Simulation summary

We ran r²SCAN+rVV10 shifted to the HSE06 gap on Cd2Cs2Se2S (C2/m, No. 12) and found that its refractive index (589 nm, 21° from c) is 2.28, its principal refractive index at 589 nm (11° from a) is 2.37 and its refractive index along the b axis at 589 nm is 2.40. When CsBa(CO3)2 (C2/c) is calculated with r2SCAN, the principal component of the electric field gradient at the cesium site is 2.66 ×10²¹ V/m², the Cs quadrupolar asymmetry parameter ηQ is 0.88, the magnitude of e²qQ/h at the Cs site is 0.220 MHz, the highest nuclear quadrupole resonance frequency of cesium is 0.043 MHz, the principal component of the electric field gradient at the barium site is 1.34 ×10²¹ V/m² and the Ba quadrupolar asymmetry parameter ηQ is 0.09. When K5Eu2Si4O13F (P21/m) is calculated with r2SCAN, the volume per atom is 15.2 Å³ per atom. As measured, it has a volume of 15.13 Å³/atom (293 K, diffraction). When RuNaCs2OF5 (I4mm, No. 107) is calculated with r2SCAN, the electron band mass is 31.00 m₀.